| Formula | Space group | Case | observed | Theory | Computed energy band gap [eV] |
|---|---|---|---|---|---|
| Zn3Mn2O5 | Cmc2_1 | - | - | HSE06 hybrid DFT | 1.8 |
| La14P12Br3 | I4/m | - | - | r2SCAN+rVV10 | 0.0 |
| Mn2CoH6 | Fm-3m | - | - | r2SCAN meta-GGA | 0.0 |
| Tl5Cd8Te5F11 | P-4m2 | - | - | HSE06 hybrid DFT | 1.9 |
| Hf7ZrO16 | P-42m | - | - | G0W0 with spin-orbit coupling | 6.7 |
| ScHTe | P63/mmc | - | - | r2SCAN meta-GGA | 1.2 |
| LiCa2YHf3ZrO12 | P4_1 | - | - | r2SCAN meta-GGA | 5.0 |
| CuBS2 | I-42d | - | optical gap = 3.61 eV (at an unstated temperature, by diffuse reflectance, on a powder) | HSE06 hybrid DFT | 2.8 |
| orthorhombic magnesium silicon nitride | - | - | band gap = 5.6 eV (X-ray emission and absorption) | TASK | 6.0 |
| Ca4Bi2O9 | P-3c1 | - | - | G0W0 with spin-orbit coupling | 3.6 |
| Hg4Al6Te13 | I-43m | - | - | HSE06 hybrid DFT | 0.6 |
| TlInTeO6 | P321 | - | - | HSE06 hybrid DFT | 2.0 |
| Rb2CaHf3O8 | R-3m | - | - | HSE06 hybrid DFT | 5.8 |
| sodium lanthanum oxide | I4_1/amd | - | - | r2SCAN meta-GGA | 3.7 |
| Ta8CoSi3 | P422 | - | - | r2SCAN meta-GGA | 0.0 |
| Ta3N | C2/c | - | - | r2SCAN meta-GGA | 0.0 |
| CHA-type silicon dioxide | - | - | SiO2 (phase not stated): band gap = 9.0 eV (300 K) | HSE06 hybrid DFT | 7.5 |
| MgInIO6 | P321 | - | - | HSE06 hybrid DFT | 3.6 |
| V2SiO4 | Cmmm | - | - | r2SCAN meta-GGA | 2.2 |
| TiTa2V2C3 | R-3m | - | - | r2SCAN meta-GGA | 0.0 |
| calcium zirconium oxide | R-3 | start: r²SCAN | - | GW (G₀W₀@r2SCAN) | 7.3 |
| Zn8TeSe2S5 | C2 | - | - | DD-r2SCANH with spin-orbit coupling | 3.1 |
| BeZnGe2As4 | I-4 | - | - | G0W0 with spin-orbit coupling | 1.4 |
| TaNiB | P-3m1 | - | - | r2SCAN meta-GGA | 0.0 |